Calculated properties

Task: estimate the r2SCAN+U result for BaMnSi2O6 (Pmn21).
Answer: ΔE_f -2.96 eV/atom

Task: estimate the PBE result for Heusler MnRh₂Ge.
Answer: ΔE_f -0.41 eV/atom

Q: What does r2SCAN+U give for Co₃ZnO₄ (P6₃mc, #186)?
A: The ΔE_f is -1.35 eV/atom.

Task: estimate the r²SCAN result for Be₂MgH₆ (P1, #1).
Answer: ΔE_f -0.13 eV/atom

Measurements on TiFeO3 (R-3) find a formation enthalpy of -1237 kJ/mol (298 K, Kubaschewski's thermochemical tables).
Q: What does r2SCAN+U+rVV10 give for TiFeO₃ (P1, #1)?
A: The ΔE_f is -2.58 eV/atom.

Task: estimate the r2SCAN+rVV10 result for CoTiO₅H₃ (P1, #1).
Answer: ΔE_f -1.78 eV/atom

Q: What does r2SCAN+rVV10 give for Ga₃CuLa₂ (P6/mmm, #191)?
A: The ΔE_f is -0.64 eV/atom.

Q: What does r²SCAN give for Ti₃MgN (Pm-3m, #221)?
A: The ΔE_f is -0.78 eV/atom.

Task: estimate the r²SCAN result for CrS₃ (Pnnm, #58).
Answer: ΔE_f -0.61 eV/atom

Task: estimate the HSE06 result for Al2SeS2 (C2/m).
Answer: ΔE_f -1.06 eV/atom

Task: estimate the r²SCAN result for GdH₃ (P6₃/mmc, #194).
Answer: ΔE_f -0.67 eV/atom

Measurements on Mg2TiO4 (Fd-3m) find a formation enthalpy of -2164 kJ/mol (298 K).
Task: estimate the PBE0 result for normal spinel Mg2TiO4 (Fd-3m).
Answer: ΔE_f -3.03 eV/atom